## Ge5Si7 (Pmm2)
r²SCAN+rVV10 results
calculated widest gap near the Fermi level: 0.598 eV
calculated gap between filled and empty levels: 0.598 eV

## Al₄GaPAs₄ (Cm, no. 8)
HSE06 results
calculated widest gap near the Fermi level: 2.097 eV
calculated gap between filled and empty levels: 2.097 eV

## rutile tin dioxide (P4₂/mnm, no. 136)
DD-RSH-CAM+SOC results
calculated widest gap near the Fermi level: 4.403 eV
calculated gap between filled and empty levels: 4.403 eV
experiment: band gap = 3.8 eV (rutile, powder, UV-vis-NIR diffuse reflectance)

## Hg3HfS2Cl6 (P21/c), Br substituting for Cl (site 2 of 3), 1 in 24
DD-RSH-CAM results
calculated widest gap near the Fermi level: 5.135 eV
calculated gap between filled and empty levels: 5.135 eV

## AlGaIn₅P₇ (R3m, no. 160), neutral phosphorus-site vacancy (site 7 of 7), calculated in a cell of 42 atoms
PBEsol+D3(BJ) results
remark: doubtful: the moment doesn't fit the electron count, so bands are partly filled on this k-mesh
calculated widest gap near the Fermi level: 0.337 eV
calculated gap between filled and empty levels: 0.000 eV

## delafossite copper indium oxide, gallium atom occupying an indium lattice site, on 1 of 7 sublattice sites
r²SCAN0 results
calculated widest gap near the Fermi level: 2.706 eV
calculated gap between filled and empty levels: 2.706 eV

## Sn₃O₄ (tritin tetroxide) (P2₁/c, no. 14), bromine atom occupying an oxygen lattice site (site 1 of 2), on 1 of 16 sublattice sites
mBEEF results
calculated widest gap near the Fermi level: 1.402 eV
calculated gap between filled and empty levels: 0.000 eV
experiment: Sn3O4 (P21/c): band gap = 2.46 eV (powder, nanostructure, UV-vis diffuse reflectance)

## WMnCa₂N₄ (Pmn2₁, no. 31), neutral manganese-on-calcium antisite, calculated in a cell of 32 atoms
HSE06 results
calculated widest gap near the Fermi level: 2.678 eV
calculated gap between filled and empty levels: 2.678 eV
net spin moment of the cell: 5 μB
largest spin moment on one atom: 4.253 μB

## cinnabar (mercury sulfide) (P3₂21, no. 154), antimony atom occupying a mercury lattice site, on 1 of 12 sublattice sites
r²SCAN+D3(BJ) results
calculated widest gap near the Fermi level: 0.440 eV
calculated gap between filled and empty levels: 0.000 eV
experiment: undoped HgS (α (cinnabar, hexagonal), P3121): band gap = 2.0 eV

## BaCaSn2O6 (Pmn21)
RS-DDH results
calculated widest gap near the Fermi level: 3.996 eV
calculated gap between filled and empty levels: 3.996 eV

## KH₈N₃ (C222₁, no. 20)
optB88-vdW results
calculated widest gap near the Fermi level: 2.504 eV
calculated gap between filled and empty levels: 2.504 eV

## MgCaLi₂Cl₆ (R3, no. 146), silver atom occupying a magnesium lattice site, on 1 of 4 sublattice sites
HSE06 results
calculated widest gap near the Fermi level: 5.152 eV
calculated gap between filled and empty levels: 0.937 eV
net spin moment of the cell: 1 μB
largest spin moment on one atom: 0.428 μB

## TiZr₂HfO₈ (C2/m, no. 12), neutral oxygen-site vacancy (next to 1 Hf, 1 Ti and 1 Zr), calculated in a cell of 36 atoms
AM05 results
calculated widest gap near the Fermi level: 2.353 eV
calculated gap between filled and empty levels: 0.207 eV

## Zn₆S₅Se (C2, no. 5), neutral selenium-on-sulfur antisite (site 3 of 3), calculated in a cell of 36 atoms
r2SCAN results
calculated widest gap near the Fermi level: 2.490 eV
calculated gap between filled and empty levels: 2.490 eV

## CoK₂CsO₂ (I4/mmm, no. 139)
HISS results
calculated widest gap near the Fermi level: 2.979 eV
calculated gap between filled and empty levels: 2.979 eV
largest spin moment on one atom: 1.849 μB

## AlCoCl₆, zinc atom occupying a cobalt lattice site in a sheet, on 1 of 4 sublattice sites
HSE06 results
remark: doubtful: the result may owe much to the strain of another method's geometry
calculated widest gap near the Fermi level: 2.658 eV
calculated gap between filled and empty levels: 0.174 eV

## BiAlCd₂O₆ (R3, no. 146), neutral bismuth-site vacancy, calculated in a cell of 40 atoms
r²SCAN0 results
calculated widest gap near the Fermi level: 1.638 eV
calculated gap between filled and empty levels: 1.638 eV
net spin moment of the cell: 5 μB
largest spin moment on one atom: 0.753 μB

## InCsBr₂ (C2/c, no. 15), neutral bromine-site vacancy, calculated in a cell of 32 atoms
DD-r²SCANH results
remark: doubtful
calculated widest gap near the Fermi level: 2.316 eV

## chalcopyrite cadmium tin arsenide, phosphorus atom occupying an arsenic lattice site, on 1 of 20 sublattice sites
r²SCANh results
calculated widest gap near the Fermi level: 0.414 eV
calculated gap between filled and empty levels: 0.414 eV
experiment: undoped CdSnAs2 (chalcopyrite, I-42d): band gap = 0.26 eV (0 K)

## monoclinic silver carbonate
HLE17 results
calculated widest gap near the Fermi level: 1.472 eV
calculated gap between filled and empty levels: 1.472 eV
experiment: band gap = 2.5 eV (monoclinic)

## Nb₃AgO₈ (Cm, no. 8), phosphorus atom occupying an oxygen lattice site (site 7 of 8), on 1 of 24 sublattice sites
HSE06 results
remark: doubtful
calculated widest gap near the Fermi level: 1.158 eV

## Al₄Ga₃As₇ (Imm2, no. 44)
r2SCAN results
calculated widest gap near the Fermi level: 1.772 eV
calculated gap between filled and empty levels: 1.772 eV

## AlIn₃As₄ (R3m, no. 160)
r2SCAN results
calculated widest gap near the Fermi level: 0.494 eV
calculated gap between filled and empty levels: 0.494 eV

## Ge8S3SeTe4 (P1)
HSE06 results
calculated widest gap near the Fermi level: 0.683 eV
calculated gap between filled and empty levels: 0.683 eV